{"compound": "AuPt", "space_group": "No. 166", "method": "r2SCAN", "density of states within about 0.2 eV of the Fermi level [states/eV per atom]": 0.517, "mean Fermi velocity [10⁵ m/s]": 7.074, "shear modulus (Hill average) [GPa]": 47.20, "Young's modulus (Hill average) [GPa]": 131.7, "elastic constant C11 [GPa]": 314.3, "elastic constant C12 [GPa]": 167.8}
{"compound": "Cd2SnS3", "space_group": "No. 139", "method": "PBE", "remark": "doubtful", "density of states within about 0.2 eV of the Fermi level [states/eV per atom]": 0.127}
{"compound": "Ta2ZnSn", "space_group": "Pmmm", "method": "PBE", "density of states within about 0.2 eV of the Fermi level [states/eV per atom]": 0.524}
{"compound": "RhAl3", "space_group": "P4/mmm", "method": "PW91", "density of states within about 0.2 eV of the Fermi level [states/eV per atom]": 0.395}
{"compound": "SnNiCuPd", "space_group": "No. 31", "method": "rev-vdW-DF2", "density of states within about 0.2 eV of the Fermi level [states/eV per atom]": 0.498}
{"compound": "AgCoMnGe", "space_group": "No. 216", "method": "LDA", "density of states within about 0.2 eV of the Fermi level [states/eV per atom]": 0.819, "mean Fermi velocity [10⁵ m/s]": 3.291, "spin polarisation near the Fermi level [%]": -21.25, "largest spin moment on one atom [μB]": 3.221}
{"compound": "CoFePt2Ni4", "space_group": "Pmmm", "method": "LDA", "density of states within about 0.2 eV of the Fermi level [states/eV per atom]": 1.350, "spin polarisation near the Fermi level [%]": -58.71, "largest spin moment on one atom [μB]": 2.705}
{"compound": "SnVSe4", "space_group": "No. 164", "method": "PBE+D3(BJ)", "density of states within about 0.2 eV of the Fermi level [states/eV per atom]": 0.432, "spin polarisation near the Fermi level [%]": 69.43, "largest spin moment on one atom [μB]": 1.250}
{"compound": "3R-NbSe2", "space_group": "No. 160", "system": "(0001) in-plane biaxial strain of -4.5%", "method": "rSCAN", "density of states within about 0.2 eV of the Fermi level [states/eV per atom]": 0.796, "mean Fermi velocity [10⁵ m/s]": 2.755}
{"compound": "Mn", "space_group": "No. 229", "observed": "Mn (I-43m): ordered moment = 0.6 μB (for Mn)", "method": "PBE", "density of states within about 0.2 eV of the Fermi level [states/eV per atom]": 2.035, "mean Fermi velocity [10⁵ m/s]": 2.639, "largest spin moment on one atom [μB]": 0.807}
{"compound": "Te", "space_group": "No. 221", "method": "r2SCAN", "density of states within about 0.2 eV of the Fermi level [states/eV per atom]": 0.562, "mean Fermi velocity [10⁵ m/s]": 15.66}
{"compound": "delta-WN", "space_group": "P-6m2", "system": "+1% biaxial strain in the (0001) plane", "method": "r2SCAN", "remark": "doubtful: the k-mesh, or the interpolation on it, may be too coarse", "density of states within about 0.2 eV of the Fermi level [states/eV per atom]": 0.492}
{"compound": "L12 AuAg3", "space_group": "No. 221", "method": "WC", "density of states within about 0.2 eV of the Fermi level [states/eV per atom]": 0.301, "mean Fermi velocity [10⁵ m/s]": 11.11}
{"compound": "Ni2PdPtGe4", "space_group": "No. 6", "method": "vdW-DF-cx", "density of states within about 0.2 eV of the Fermi level [states/eV per atom]": 0.348}
{"compound": "Ti4CN3", "space_group": "No. 123", "method": "PBEsol", "density of states within about 0.2 eV of the Fermi level [states/eV per atom]": 0.399}
{"compound": "Ti", "space_group": "No. 229", "method": "r2SCAN", "density of states within about 0.2 eV of the Fermi level [states/eV per atom]": 2.226, "mean Fermi velocity [10⁵ m/s]": 3.007}
{"compound": "Ti5CN4", "space_group": "No. 12", "system": "+2.25% [001]/[010] shear strain", "method": "PBEsol", "density of states within about 0.2 eV of the Fermi level [states/eV per atom]": 0.349, "energy relative to the unstrained cell [meV/atom]": 3.350, "shear stress [GPa]": 5.081}
{"compound": "Si-II", "method": "PBEsol", "density of states within about 0.2 eV of the Fermi level [states/eV per atom]": 0.353, "mean Fermi velocity [10⁵ m/s]": 12.83}
{"compound": "Cu5Mo2Ti3", "space_group": "No. 156", "system": "at 5 gigapascals", "method": "PBEsol", "density of states within about 0.2 eV of the Fermi level [states/eV per atom]": 0.918}
{"compound": "ordered IrPtGe0.5Si1.5", "space_group": "No. 6", "method": "WC", "density of states within about 0.2 eV of the Fermi level [states/eV per atom]": 0.154}
{"compound": "ordered CoGe0.4Si0.6", "space_group": "No. 123", "method": "PBEsol", "density of states within about 0.2 eV of the Fermi level [states/eV per atom]": 0.626, "spin polarisation near the Fermi level [%]": -25.55, "largest spin moment on one atom [μB]": 0.560}
{"compound": "TiAlO3", "space_group": "R3c", "method": "LDA", "density of states within about 0.2 eV of the Fermi level [states/eV per atom]": 0.496, "spin polarisation near the Fermi level [%]": 88.30, "largest spin moment on one atom [μB]": 0.665}
{"compound": "ordered Na0.5Li0.5NiO2", "space_group": "No. 12", "system": "(001)-plane biaxial strain: +2%, cell clamped out of plane", "method": "PBE", "remark": "doubtful", "density of states within about 0.2 eV of the Fermi level [states/eV per atom]": 0.182, "spin polarisation near the Fermi level [%]": 97.47}
{"compound": "C15 Cu2Mg", "method": "rVV10", "density of states within about 0.2 eV of the Fermi level [states/eV per atom]": 0.411}
{"compound": "SnPbBa2O6", "space_group": "No. 123", "method": "PBE", "remark": "doubtful", "density of states within about 0.2 eV of the Fermi level [states/eV per atom]": 0.086}
{"compound": "Sr2CoMoO6", "space_group": "Fm-3m", "method": "PBEsol", "density of states within about 0.2 eV of the Fermi level [states/eV per atom]": 0.414, "largest spin moment on one atom [μB]": 2.606}
{"compound": "SiC", "space_group": "No. 194", "method": "revPBE", "density of states within about 0.2 eV of the Fermi level [states/eV per atom]": 0.116}
{"compound": "MnRu4", "space_group": "R-3m", "system": "on the lattice of MnFe4", "method": "LDA (VWN)", "density of states within about 0.2 eV of the Fermi level [states/eV per atom]": 0.803}
{"compound": "LiAu", "space_group": "No. 221", "system": "keeping the PdLi lattice", "method": "LDA", "density of states within about 0.2 eV of the Fermi level [states/eV per atom]": 0.270}
{"compound": "Pb4HgRh", "space_group": "No. 97", "system": "+1.5% strain along the [100] axis, no transverse cell relaxation", "method": "r2SCAN", "density of states within about 0.2 eV of the Fermi level [states/eV per atom]": 0.560, "energy relative to the unstrained cell [meV/atom]": 1.298, "uniaxial stress, positive in tension [GPa]": 1.139}
{"compound": "RhCu2Al", "space_group": "P4/mmm", "method": "revTPSS", "density of states within about 0.2 eV of the Fermi level [states/eV per atom]": 0.242, "mean Fermi velocity [10⁵ m/s]": 6.487}
{"compound": "ordered W0.5Mo0.5N", "space_group": "No. 25", "method": "r2SCAN+rVV10", "density of states within about 0.2 eV of the Fermi level [states/eV per atom]": 0.505, "mean Fermi velocity [10⁵ m/s]": 5.680}